With r²SCAN, we obtain for orthorhombic LaGe5 in No. 71 a mean atomic volume of 21 Å3/atom.

Calculations on monoclinic GaSr2Br in No. 11 with r²SCAN+rVV10 yield a mean atomic volume of 31 Å3/atom.

Calculations on D023 Al3Ti with r²SCAN yield a mean atomic volume of 16 Å3/atom.

Calculations on tetragonal NbZrAs in No. 139 with r²SCAN yield a mean atomic volume of 18 Å3/atom.

With r²SCAN, we obtain for tetragonal Ir4MgLa2P3 in No. 115 a mean atomic volume of 18 Å3/atom.

Calculations on K2NdPmS4 in P2/m with r²SCAN+rVV10 yield a mean atomic volume of 27 Å3/atom.

Calculations on triclinic Fe2PbCsCl8 in No. 2 with r²SCAN+U+rVV10 yield a mean atomic volume of 31 Å3/atom.

Calculations on tetragonal MgNaP in No. 129 with r²SCAN yield a mean atomic volume of 21 Å3/atom.

With r²SCAN+rVV10, we obtain for rhombohedral BiTlSeS in No. 160 a mean atomic volume of 28 Å3/atom.

With r²SCAN+rVV10, we obtain for monoclinic CaSr2BaTe4 in No. 10 a mean atomic volume of 37 Å3/atom.

Calculations on cubic GaCr3C in No. 221 with r²SCAN yield a mean atomic volume of 12 Å3/atom.

With r²SCAN, we obtain for orthorhombic In2AgCu in No. 38 a mean atomic volume of 19 Å3/atom.

With r²SCAN, we obtain for tetragonal Pd14FeTi in No. 123 a mean atomic volume of 15 Å3/atom.

Calculations on La3Zn2Al9 in Immm with r²SCAN yield a mean atomic volume of 21 Å3/atom.

Calculations on trigonal Ga2Ni4V3 in No. 164 with r²SCAN yield a mean atomic volume of 12 Å3/atom.

Calculations on ScZr2Pt9 in P4/mmm with r²SCAN yield a mean atomic volume of 16 Å3/atom.

Calculations on triclinic C5H7N3OS2 in No. 2 with r²SCAN+rVV10 yield a mean atomic volume of 10 Å3/atom. Measurements on it find a volume of 10.95 Å³/atom (293 K, diffraction).

With r²SCAN, we obtain for triclinic Ni7CoFe4 in No. 2 a mean atomic volume of 11 Å3/atom.

Calculations on rhombohedral Cr4InCuS8 in No. 160 with r²SCAN yield a mean atomic volume of 18 Å3/atom.

Calculations on Ba4Au3Al in Pmm2 with r²SCAN yield a mean atomic volume of 35 Å3/atom.

Calculations on rhombohedral AuV6 in No. 148 with r²SCAN yield a mean atomic volume of 14 Å3/atom.

With r²SCAN+rVV10, we obtain for AgBrCl in Cm a mean atomic volume of 26 Å3/atom.

With r²SCAN, we obtain for Ca3AlN3 in P63/m a mean atomic volume of 16 Å3/atom.

Calculations on Sr2CuAgAs2 in P-6m2 with r²SCAN yield a mean atomic volume of 24 Å3/atom.